We ran r2SCANh on SnBe6Zn6CuS14 (R3, #146) and found that its net magnetic moment is 0.00 μB per atom.

We ran r2SCAN+rVV10 on ZnErTlS3 (R3m, #160) and found that its formation energy is -1.45 eV per atom.

We ran DFT (r2SCAN) on TiSr3O5 (P4/mmm, #123) and found that its formation energy is -3.25 eV per atom.

When WLi4O5 (C2/c, #15) is calculated with DFT (r2SCAN), the calculated band gap is 4.14 eV. Measurements on WLi4O5 (P-1) find an optical gap of 4.12 eV (powder, absorption onset in UV-Vis diffuse reflectance).

We ran DFT (r2SCAN) on NbGe2 (P6222) and found that its density is 8.15 g/cm³, its energy above competing phases is -35 meV/atom, its cohesive energy is 5.05 eV/atom and its states at Fermi level is 0.47 per eV per atom. As measured, it has a density of 8.295 g/cm³ (CrSi2 type, X-ray density).

We ran DFT (r2SCAN) on Ag5Pt13Mg2 (R-3m, #166) and found that its calculated band gap is 0.00 eV.

When Cu3Au-type PbPd3 is calculated with DFT (r2SCAN), the shear modulus is 50 GPa and the Young's modulus is 134 GPa.

When a L10 ZnPd(211) slab is calculated with DFT (r2SCAN), the work function is 4.39 eV.

We ran hybrid DFT (HSE06) on TiPtS4 (P2/m, #10) and found that its calculated band gap is 1.19 eV.

When ThCu2Bi6O8I2Cl6 (I4/mmm, #139) is calculated with HSE06+D3, the formation energy is -1.49 eV per atom.

We ran hybrid DFT (HSE06) on Ti6WO15 (P21/m) and found that its calculated band gap is 2.74 eV.

We ran HSEsol on CdAg2SiSe3S (Cm, #8) and found that its calculated least direct gap is 1.54 eV, its calculated band gap with spin-orbit coupling is 1.44 eV, its density is 5.40 g/cm³ and its energy above competing phases is 25 meV/atom.

When Sr6P3N (R-3, #148) is calculated with the study of doping limits (r2SCAN+rVV10, against HSE06's band edges), the n-type doping limit below the conduction-band bottom is -0.66 eV and the p-type doping limit above the valence-band top is 0.87 eV.

When Al2V4CN (P-3m1, #164) is calculated with DFT (r2SCAN), the bulk modulus is 190 GPa.

When TiBe4N4 (P2/c, #13) (spin polarization neglected) is calculated with DFT (r2SCAN), the volume is 7.9 Å³ per atom.

We ran hybrid DFT (HSE06) on Cu2ZnSiS4 (P21/m) and found that its calculated least direct gap is 2.54 eV. In experiments on Cu2ZnSiS4 (wurtz-stannite, Pmn21), the smallest direct gap is 3.39 eV (single crystal, E perpendicular to c, extrapolated to 0 K, piezoreflectance).